Simulation summary

Pt₂Cu₃ (I4/mmm); HSEsol; density of states within about 0.2 eV of the Fermi level 0.289 states/eV per atom; shear modulus (Hill average) 52.41 GPa; Young's modulus (Hill average) 144.4 GPa; elastic constant C11 302.7 GPa; elastic constant C12 143.8 GPa; elastic constant C13 192.6 GPa
Pt₅NiZn₄ (P4/mmm); MACE-MPA-0 (machine-learned potential) (remark: without LO-TO splitting); highest zone-center phonon 184 cm⁻¹
V₈CrTa (C2/m); HSE; formation energy 0.10 eV per atom
CuAlS₂ (copper aluminum disulfide) (P6₃/mmc); GGA-PBEsol; formation energy -0.73 eV per atom
Nb₂V₃Mo (R3̄m), (0001) in-plane biaxial strain of -3%; LDA (remark: doubtful: the average over energy may be far from the value at the Fermi level itself, and can even change the other way); density of states within about 0.2 eV of the Fermi level 0.748 states/eV per atom
C₁₆H₂₄Cl₄CuN₂ (C2); r²SCAN+D3(BJ); largest spin moment on one atom 0.564 μB
Ba₂UMnS₆ (Fm3̄m); GGA-PBEsol; largest spin moment on one atom 3.604 μB
K₂HgSiTe₄ (I4̄2m), ε_[001] = +0.75%, uniaxial; GGA-PBEsol; electron effective mass 0.29 electron masses
Zr₃NbTi₂Ge₄ (Amm2), (100) in-plane biaxial strain of +1.6%; r²SCAN-L; density of states within about 0.2 eV of the Fermi level 0.795 states/eV per atom
Na3AlF6 (I4/mmm); evGW0@PBEsol; theoretical band gap 10.18 eV
ordered WVS₂.₅Te₁.₅ (Pm), (100) plane strained biaxially by -2.25%, remaining dimensions unchanged; LDA; density of states within about 0.4 eV of the Fermi level 0.558 states/eV per atom
Li6UO6 (R-3m), +1% biaxial strain in the (0001) plane; GGA-PBEsol; energy relative to the unstrained cell 1.260 meV/atom; mean in-plane stress, positive in tension 1.777 GPa
PtCoAl (Pnma); GGA-PBEsol (remark: without LO-TO splitting); highest zone-center phonon 329 cm⁻¹
ZrSnPt2Se8 (C2/m); rev-vdW-DF2; energy relative to the P2/m order -11.71 meV/atom
fcc cobalt; EAM (force field); volume 11.3 Å³ per atom; vs measured: volume 11.13 Å³/atom (diffraction)
Ti4SnC2Se (P-6m2); PET-OMAD-S (machine-learned potential); formation energy -1.01 eV per atom